MnCo (Pm-3m), +4.5% uniaxial strain along [001] by MEAM (force field) -> energy relative to the unstrained cell -0.589 meV/atom, uniaxial stress, positive in tension -0.699 GPa
orthorhombic Ti$_3$Sb (Cmcm, no. 63) by GGA-PBEsol -> density of states within about 0.2 eV of the Fermi level 1.141 states/eV per atom
monoclinic arsenic monosulfide (C2/c, no. 15), at 3 GPa by rev-vdW-DF2 -> volume 22 Å³ per atom [measured: AsS (C2/c) at ambient pressure: volume 25.36 Å³/atom (diffraction)]
mu-Nb6Co7 (R-3m) by optB88-vdW -> net moment 0.1 μB per atom
hexagonal Sc$_3$NiCu$_2$Al$_3$ (P$\bar{6}$2m, no. 189) by AM05 -> density of states within about 0.2 eV of the Fermi level 0.573 states/eV per atom
dolomite CaMgC$_2$O$_6$, +1.6% uniaxial strain along [11-20], other dimensions held by r2SCAN meta-GGA -> lowest optical phonon at the zone centre (negative if imaginary) 151.2 cm⁻¹, mean electronic relative permittivity 2.646, long-wavelength refractive index (mean over directions) 1.627 [measured: unstrained CaMgC2O6 (dolomite, R-3): refractive index 1.6 (average index)]
scheelite hafnium germanate, +1.2% biaxial strain in the (110) plane by r2SCAN meta-GGA -> volume 10 Å³ per atom [measured: unstrained HfGeO4 (I41/a): volume 10.34 Å³/atom (diffraction)]
hexagonal LaFe$_2$Ge (P6$_3$/mmc, no. 194) by GGA-PBEsol -> energy of formation -0.3 eV per atom
tetragonal Fe$_3$Co$_4$Ge (P4/mmm, no. 123) by PET-OMat-S (machine-learned potential) -> bulk modulus 162 GPa
tetragonal CrPt$_5$P (P4/mmm, no. 123) by GGA-PBEsol -> density of states within about 0.2 eV of the Fermi level 0.807 states/eV per atom, spin polarisation near the Fermi level 81.73 %, largest spin moment on one atom 2.966 μB, orbital moment of the most magnetic element 0.134 μB
tetragonal ZrNi$_2$As$_2$ (I4/mmm, no. 139) by PBEsol+DMFT -> largest lasting moment of a d shell in the paramagnet 0.048 μB, largest instantaneous moment of a d shell 0.964 μB, mass enhancement of the quasiparticles 1.152
Mg3ZnTi2Si2O12 (P1) by SevenNet-l3i5+D3(BJ) (machine-learned potential) -> bulk modulus 100 GPa